{"compound": "face-centered cubic Co", "system": "+1.5% strain applied along the [111] axis", "method": "DFT-LDA", "volume [Å³ per atom]": 10.1, "experiment": "unstrained Co (Fm-3m): volume = 11.13 Å³/atom (diffraction)"}
{"compound": "orthorhombic Co₂P", "system": "under biaxial strain of +2.4% in the (100) plane", "method": "PET-OMat-S (machine-learned potential)", "volume [Å³ per atom]": 10.9, "experiment": "unstrained Co2P (Pnma): volume = 10.92 Å³/atom (diffraction)"}
{"compound": "Ga4P3As", "space_group": "Amm2", "system": "at 3 GPa", "method": "PET-MAD-S 1.6 (machine-learned potential)", "volume [Å³ per atom]": 20.1}
{"compound": "delta′-NbN", "system": "+0.8% strain applied along the [1-100] axis", "method": "r²SCAN", "volume [Å³ per atom]": 10.9, "experiment": "unstrained NbN (P63/mmc): volume = 10.55 Å³/atom (diffraction)"}
{"compound": "VZrS₂Se₂", "space_group": "P-3m1, No. 164", "system": "under biaxial strain of +1.5% in the (0001) plane", "method": "GGA-PBE", "density of states within about 0.2 eV of the Fermi level [states/eV per atom]": 0.461, "spin polarisation near the Fermi level [%]": 71.88, "largest spin moment on one atom [μB]": 1.368}
{"compound": "LaLuAl₂O₆", "space_group": "I-42m, No. 121", "method": "r²SCAN", "hole mass (harmonic mean over directions) [m_e]": 1.143}
{"compound": "PbFe₂ZrO₆", "space_group": "R3, No. 146", "method": "GGA-PBEsol", "remark": "doubtful: it includes the strain energy of another functional's geometry", "formation energy [eV per atom]": -1.82}
{"compound": "PbAl2HfO6", "space_group": "R32", "method": "r²SCAN", "hole mass (harmonic mean over directions) [m_e]": 1.327}
{"compound": "PtNiSi₂", "space_group": "Pmn2₁, No. 31", "system": "+3% strain applied along the [010] axis", "method": "GGA-PBE", "lattice constant a [Å]": 3.448, "lattice constant b [Å]": 5.572, "lattice constant c [Å]": 5.835, "density [g/cm³]": 9.181, "mean distance to the nearest neighbour [Å]": 2.370, "shortest distance from Ni to its first shell of neighbours [Å]": 2.363}
{"compound": "PdCo₃", "space_group": "Pmmm, No. 47", "method": "PET-OMat-S (machine-learned potential)", "formation energy [eV per atom]": 0.05}
{"compound": "PbSrHfSnO₆", "space_group": "Pmmm, No. 47", "system": "lattice parameters set to BaSrHfSnO₆ values", "method": "r²SCAN", "calculated smallest direct gap [eV]": 3.920}
{"compound": "Pb₂TiSnO₆", "space_group": "P4/mmm, No. 123", "method": "SevenNet-l3i5+D3(BJ) (machine-learned potential)", "bulk modulus [GPa]": 160}
{"compound": "Cd₂CuO₃", "space_group": "Immm, No. 71", "method": "GGA-PBEsol", "longest distance from Cu to its first shell of neighbours [Å]": 1.938}
{"compound": "Ga₂Al₂SnO₈", "space_group": "C2/m, No. 12", "system": "under biaxial strain of +2% in the (100) plane", "method": "GGA-PBEsol", "energy relative to the unstrained cell [meV/atom]": 8.666, "mean in-plane stress, positive in tension [GPa]": 6.121}
{"compound": "WC-type MoN", "system": "+2% axial strain along [1-100] at fixed cross-section", "method": "AM05", "calculated band gap [eV]": 0.00, "experiment": "unstrained MoN (P63mc): band gap = 0 eV (a metal, no gap)"}
{"compound": "PbSe", "system": "two-dimensional (2D) nanosheet, uniaxial strain of +1% in the sheet plane, transverse to the shortest primitive vector", "method": "GGA-PBEsol", "hole mass (harmonic mean over directions) [m_e]": 0.117, "energy relative to the unstrained cell [meV/atom]": 0.483, "uniaxial stress, positive in tension [N/m]": 0.344}